compound, space group, method, mean atomic volume [A^3/atom], measured
Ag3Na2KCl6, C2/m, r²SCAN+rVV10, 22.5, -
ZnCuTe2, R3m, r²SCAN+rVV10, 26.2, -
Mo4Cr3, I4/mmm, DFT-r2SCAN, 14.4, -
WGdRaKO6, F-43m, DFT-r2SCAN, 15.1, -
CuTi27P16, Cm, DFT-r2SCAN, 14.7, -
TlK2AsBr6, R3, r²SCAN+rVV10, 35.0, -
NiSiAsP2, Cm, DFT-r2SCAN, 16.3, -
BiBa6As2Br3, C2/m, r²SCAN+rVV10, 39.6, -
C4H4Br2N2, P-1, r²SCAN+rVV10, 13.1, "volume = 13.69 Å³/atom (174 K, diffraction)"
C16H28CuN4O14, P-1, r²SCAN+rVV10, 8.4, -
Pr2GeBrCl, P3m1, r²SCAN+rVV10, 30.5, -
La4SnAs2, I-42d, r²SCAN+rVV10, 29.7, -
LiSr2La2RuO8, Imm2, DFT-r2SCAN, 13.5, -
Ca4PdGa, C2/c, DFT-r2SCAN, 29.9, -
AuKBrCl2, C2/m, r²SCAN+rVV10, 28.7, -
In2Pd8Sc, C2/m, DFT-r2SCAN, 16.1, -
InNi4Ti5, P4/m, DFT-r2SCAN, 14.5, -
Al2Ir2La, I4/mmm, DFT-r2SCAN, 18.9, -
Co3S8, R-3, DFT-r2SCAN, 15.0, -
HfCr2Na2S6, C2/m, DFT-r2SCAN, 20.0, -
OsSi2, Cmce, DFT-r2SCAN, 14.1, -
Zr2Fe3Si, P63/mmc, DFT-r2SCAN, 14.6, -
Na2MnOsO6, I4/m, r²SCAN+U, 10.9, -
Zn4RhSc5, P4/mmm, DFT-r2SCAN, 18.1, -
Ga2Ca3Si, Pnma, DFT-r2SCAN, 25.9, -
Zn4Pd13La6, Im-3m, DFT-r2SCAN, 19.9, -
YSrBa2Se4, P2/m, r²SCAN+rVV10, 30.7, -
SnSc6Ge2Te3, C2/m, DFT-r2SCAN, 24.2, -
ScPdNdSe3, P21/m, DFT-r2SCAN, 22.2, -
GaSb4F13, I-4, DFT-r2SCAN, 16.1, -
AlPdY2, P4/mmm, DFT-r2SCAN, 22.5, -
Fe5Si, C2/m, DFT-r2SCAN, 11.5, -